Simulation summary

tetragonal Sc3RuCu2 (P4/mmm) by WC -> formation energy -0.4 eV per atom
B20 iron monosilicide by DFT (PBEsol) -> shear modulus (Hill average) 149.3 GPa, Young's modulus (Hill average) 371.2 GPa, energy relative to the CsCl type structure -3.29 meV/atom, Poisson's ratio (Hill average) 0.243, longitudinal speed of sound in a polycrystal 8.212 km/s, transverse speed of sound in a polycrystal 4.787 km/s; vs experiment: shear modulus = 116.5 GPa (ultrasonic interferometry with synchrotron X-rays), Young's modulus = 312 GPa (polycrystal, 273 K, flexural resonance)
orthorhombic BeZnSeTe (Pmm2), +1.5% uniaxial strain along [001] by r2SCAN meta-GGA -> calculated smallest direct gap 1.896 eV
rhombohedral magnesium germanium nitride (R-3m) by DFT (PBEsol) -> volume 9 Å³ per atom
LaCuS2 (P3m1), +1.5% shear strain between [0001] and [1-100] by HSE06 hybrid DFT -> lowest optical phonon at the zone centre (negative if imaginary) 43.35 cm⁻¹
Li4Zn4As3P (Cm) by DFT (PBEsol) (remark: doubtful) -> mean electronic relative permittivity 13.38, long-wavelength refractive index (mean over directions) 3.659
Lu6In3PN2 (C2/m) by r2SCAN meta-GGA (remark: without LO-TO splitting) -> highest zone-center phonon 414 cm⁻¹
HgZn2STe2 (I-4m2) by DD-r2SCANH -> calculated band gap 1.2 eV
tetragonal Cs2PbCl2At2 (I4/mmm), at 3 GPa by HSE12s -> calculated band gap 2.7 eV
monoclinic Cd2Zn2Se3Te (C2) by PBE0 -> volume 27 Å³ per atom
LaYGaSi (Amm2) by DFT (PBEsol) -> volume 24 Å³ per atom
NiPTe (P3m1) by rVV10 -> formation energy -0.1 eV per atom